- Ge2SbAlS5, sheet, -0.8% biaxial strain in its plane: PBE elastic strain energy 1.117 meV per atom, avg. in-plane σ<sub>2D</sub> (tension > 0) -1.667 N/m
- VNbO<sub>4</sub> [I-4m2], -1% biaxial strain in the (001) plane: PBEsol atomic volume 11.9 Å3/atom
- BaEuSn<sub>2</sub>O<sub>6</sub> [P4/mmm]: PBEsol atomic volume 13.9 Å3/atom
- MgScGaO<sub>4</sub> [R3m], -0.5% uniaxial strain along [0001]: PBEsol lattice parameter a 3.304 Å, lattice parameter c 24.92 Å, D<sub>calc</sub> 4.291 g/cm3, average nearest-neighbor distance 1.970 Å, shortest O–X distance (X in the first shell) 1.909 Å, d<sub>max</sub> from O to its first coordination shell 2.157 Å
- Cu<sub>2</sub>AgIn [F-43m], on the lattice of Li2AgIn: vdW-DF-C09 (remark: without LO-TO splitting) highest phonon wavenumber at q = 0 (without LO–TO splitting) 145 1/cm
- WMoSeTe<sub>3</sub> [P3m1], +0.75% shear strain between [11-20] and [1-100]: rev-vdW-DF2 average nearest-neighbor distance 2.671 Å, shortest Mo–X distance (X in the first shell) 2.717 Å, d<sub>max</sub> from Mo to its first coordination shell 2.725 Å
- SrAl4 [I4/mmm], -1.5% biaxial strain in the (110) plane: revPBE average DOS within approximately ±0.2 eV of the Fermi level 0.250 states/eV per atom
- Hf<sub>2</sub>ZrCN [R3m]: r2SCAN calculated E<sub>g</sub> 0.00 eV
- PdAg4Cd2In [R-3m], at 6 GPa: LDA average DOS within approximately ±0.2 eV of the Fermi level 0.276 states/eV per atom
- high quartz (silica): PBEsol (remark: doubtful) lattice parameter a 5.086 Å [observed: a = 5.01, c = 5.446 Å (β-quartz)]
- BiInS<sub>3</sub> [R3c]: PBE0@PBE calculated lowest direct bandgap 2.461 eV [observed: BiInS3 (Pnma): band gap 1.3 eV (film, 500 nm, optical absorption)]
- orthorhombic ReMo3S8 [Imm2, #44], at 2 GPa: PBE+D3(BJ) average DOS within approximately ±0.4 eV of the Fermi level 0.241 states/eV per atom
- Pb<sub>3</sub>HfTi<sub>2</sub>O<sub>9</sub> [Cmmm]: PBE lattice parameter a 5.702 Å, cell parameter along the b axis 17.10 Å, lattice parameter c 4.052 Å, D<sub>calc</sub> 8.744 g/cm3, average nearest-neighbor distance 2.112 Å
- β-strontium cyanamide: PBEsol atomic volume 16.9 Å3/atom [observed: volume 17.12 Å³/atom (293 K, diffraction)]
- TiSe2 [P63/mmc], at 2 GPa: optB88-vdW enthalpy referenced to the octahedrally coordinated 1T polymorph 135.9 meV per atom
- Sn<sub>2</sub>S<sub>3</sub>Se [Pm]: vdW-DF2 formation enthalpy -0.47 eV atom⁻¹
- Si<sub>5</sub>C<sub>2</sub>Ge<sub>2</sub>Sn [R3m]: PBEsol atomic volume 17.1 Å3/atom
- TaWMoP<sub>3</sub> [P3m1]: rSCAN (remark: doubtful: the k-mesh, or the interpolation on it, may be too coarse) average DOS within approximately ±0.2 eV of the Fermi level 0.430 states/eV per atom
- WCoGe [P3<sub>1</sub>12]: PBE calculated E<sub>g</sub> 0.00 eV
- In<sub>2</sub>PAs [P3m1]: GFN1-xTB (tight binding) atomic volume 27.2 Å3/atom
- CoRu<sub>3</sub>Si<sub>4</sub> [Pm], +0.75% uniaxial strain along [100]: PBE lattice parameter a 5.728 Å, cell parameter along the b axis 2.951 Å, lattice parameter c 6.273 Å, D<sub>calc</sub> 7.430 g/cm3, average nearest-neighbor distance 2.402 Å, shortest Co–X distance (X in the first shell) 2.353 Å
- In<sub>3</sub>AsSb<sub>2</sub> [I-4m2]: optB88-vdW calculated E<sub>g</sub> 0.00 eV
- calcium titanate [Pm-3m], on the lattice of CaZrO3: r2SCAN (remark: doubtful) direction-averaged hole mass m<sub>h</sub> (harmonic mean) 1.338 m_e
- Ta<sub>2</sub>NbAsO<sub>10</sub> [Amm2], -1.5% biaxial strain in the (001) plane: optB88-vdW calculated lowest direct bandgap 3.356 eV
- YSc<sub>2</sub>Ga<sub>2</sub>N<sub>5</sub> [R3m]: PBE (remark: without LO-TO splitting) highest phonon wavenumber at q = 0 (without LO–TO splitting) 623 1/cm
- ScTaO4 [P-4m2], on the lattice of YTaO4: BLYP calculated lowest direct bandgap 2.741 eV
- AsGe<sub>2</sub>BiSe<sub>5</sub> [P3m1]: rev-vdW-DF2 atomic volume 24.8 Å3/atom
- antimony telluride [R-3m]: CHGNet 0.3.0+D3(BJ) (machine-learned potential) minimum optical phonon frequency ω<sub>min</sub> at the Γ point (imaginary modes negative) 14.29 1/cm
- MgLaLuO<sub>4</sub> [I4mm]: PBEsol (remark: without LO-TO splitting) highest phonon wavenumber at q = 0 (without LO–TO splitting) 813 1/cm
- Ba<sub>4</sub>MgCdSn<sub>2</sub> [R-3m]: PBE D<sub>calc</sub> 4.964 g/cm3, average nearest-neighbor distance 3.664 Å, lattice parameter a 6.022 Å, lattice parameter c 29.51 Å, average Mg-site bond length (8 nearest neighbors) 3.708 Å
- molybdenum disulfide, ultrathin sheet: r2SCAN E<sub>vac</sub> − E<sub>CBM</sub> 4.45 eV
- Cu<sub>2</sub>SnHfO<sub>4</sub> [Cm]: LDA average DOS within approximately ±0.2 eV of the Fermi level 0.208 states/eV per atom